At the LDA level, a neutral missing O atom (VO) in a sheet of H2CdO2 (35-atom host supercell) (remark: doubtful) shows an ionization potential of 4.40 eV.
At the HSE06@PBE level, ordered Ga0.75Al0.25N [P-43m, No. 215] shows a computed largest E_g near the Fermi energy of 3.388 eV and a computed ε(lowest unoccupied) − ε(highest occupied) of 3.388 eV. Experiment gives Ga0.75Al0.25N (alloy, amorphous) an optical gap of 4.1 eV (film, from transmission cutoff near 300 nm, UV-visible transmission).
At the PBE+rVV10L level, a 2D slab of SnBiSbTe4 [R3m, No. 160] (2-layer stack) (remark: doubtful) shows an ionization potential of 4.79 eV.
According to PBEsol, the (100) surface of SiSn [Imm2] (4.2 Å film, hydrogen-capped) has a computed band gap of 1.79 eV.
According to SCAN, a neutral Al-on-Ru antisite in NbRu2Al [Fm-3m] (32-atom cell) (remark: doubtful) has an electronic DOS in a window of about ±0.4 eV centered on the Fermi energy of 0.165 states/eV per atom.
At the PBE level, the (110) facet of KCl (muriate of potash) (13.5 Å slab) shows a computed band gap of 4.34 eV. In the lab, bulk KCl (rocksalt, Fm-3m) shows a band gap of 8.6 eV (80 K, direct, Γ15(3/2)-Γ1 interband threshold, optical absorption).
At the PET-MAD-S 1.6 (machine-learned potential) level, the Ti-Ru-Rh-Al compound TiRuRhAl [P4mm, No. 99] shows a single-crystal elastic constant C44 of 84.66 GPa, an isotropic Poisson ratio (VRH) of 0.263, a v_L (polycrystal) of 6.222 km s⁻¹, a polycrystalline transverse sound velocity of 3.526 km s⁻¹ and a Debye temperature from elastic constants of 484.4 K.
According to revPBE, a 2D slab of CoCl2 (cobaltous chloride) [P-3m1, No. 164] (1 ML) has an ionization potential of 5.82 eV.
At the PBEsol level, an As dopant on a Ge site (AsGe) in ordered Sn0.5Ge0.5 [I-4m2, No. 119] (+1.5% equibiaxial strain parallel to (001), As doping level 12.5%) shows an electronic DOS in a window of about ±0.4 eV centered on the Fermi energy of 0.176 states/eV per atom.
At the PBE level, the (10-10) surface of MgZnO2 [R-3m] (5.3 Å film) shows an ionization potential of 4.84 eV.
At the PBE0@PBE level, cubic perovskite rubidium magnesium hydride shows a computed largest E_g near the Fermi energy of 3.984 eV and a computed ε(lowest unoccupied) − ε(highest occupied) of 3.984 eV.
At the MACE-MPA-0 (machine-learned potential) level, the (110) facet of L10 PtZn (8.1 Å slab) shows a surface energy γ of 1.45 J/m2.
According to PBE, the (010) facet of platinum palladium silicide (PtPdSi2) [P21/m, No. 11] (3.6 Å slab) has a surface energy γ of 1.14 J/m2.
According to optB86b-vdW, a neutral native Sb interstitial (Sb_i) in MnSb2Se4 [P-1, No. 2] (28-site supercell, all Δμ = 0 relative to the elemental phases) (remark: not the ground state; doubtful: it includes the strain energy of another functional's geometry) has a ΔE_f of 1.31 eV.
At the PBEsol level, a neutral missing Ta atom (VTa) in tantalum nickel silicide (Ta3Ni2Si) [Fd-3m, No. 227] (24-atom host supercell) shows an average outward movement of the atoms coordinating the defect site of -0.031 Å and a maximum host-atom displacement of 0.066 Å.
According to PBEsol, a Cd dopant on an Al site (CdAl) (site 2 of 2) in indium gallium aluminum nitride (InGa3Al2N6) [P3m1, No. 156] (substitution level 1/6) (remark: doubtful) has a total magnetization of the cell of 0.439 μB and a largest on-site spin moment of 0.096 μB.
At the LDA level, magnesium zinc oxide (MgZn2O3) [P21, No. 4] shows a computed largest E_g near the Fermi energy of 1.708 eV and a computed ε(lowest unoccupied) − ε(highest occupied) of 1.708 eV. Experiment gives MgZn2O3 (alloy, P63mc) a band gap of 3.99 eV (film, optical transmission).
According to MACE-MPA-0 (machine-learned potential), the Ta-Nb-W compound TaNbW3 [I4mm, No. 107] has a B_0 of 307 GPa.
According to MACE-MPA-0 (machine-learned potential), Cs2SiP2 [Ibam, No. 72] has a cell volume per atom of 32.9 A^3/atom. As measured, it has a volume of 32.66 Å³/atom (diffraction).
At the PET-OMat-S (machine-learned potential) level, a neutral missing In atom (VIn) (site 2 of 2) in ordered Sc0.5In0.5N [P2/m, No. 10] (24-site supercell, all Δμ = 0 relative to the elemental phases) shows a ΔE_f of 4.30 eV.
According to PBEsol, a Bi substitutional (BiSi) in Si (elemental silicon) (substitution level 1/32) (remark: doubtful) has a total magnetization of the cell of 0.100 μB and a largest on-site spin moment of 0.002 μB.
At the HSE06 level, a neutral missing Te atom (VTe) in a sheet of GaTe (gallium monotelluride) (36-atom host supercell) (remark: doubtful) shows an ionization potential of 5.46 eV.
According to PET-OMat-S (machine-learned potential), the (001) facet of rutile-type iridium(IV) oxide (6.4 Å slab) has a surface energy γ of 2.16 J/m2.
At the PW91 level, an O dopant on a N site (ON) (next to 3 Mo and 3 W) in tungsten molybdenum nitride (W2MoN3) [Pmn21, No. 31] (doped with 8.33% oxygen) shows an electronic DOS in a window of about ±0.4 eV centered on the Fermi energy of 0.465 states/eV per atom.